Computed values

C10H10O2S2 (C2/c), -0.75% biaxial strain in the (010) plane / HSE06+D3 / length of lattice vector a 22.14 Å / lattice parameter b 5.349 Å / c-axis lattice parameter 9.074 Å / crystal density 1.497 g/cm3 / ⟨d<sub>NN</sub>⟩ 1.180 Å / shortest O nearest-neighbour distance 1.352 Å [measured: C10H10O2S2 (C2/c): a = 22.175, b = 5.392, c = 9.083 Å (single crystal, 153 K, single-crystal X-ray diffraction, on the paper's own axes)]
Nb<sub>6</sub>PdGa (R-3) / r2SCAN meta-GGA / length of lattice vector a 7.301 Å / c-axis lattice parameter 8.951 Å / crystal density 8.843 g/cm3 / ⟨d<sub>NN</sub>⟩ 2.634 Å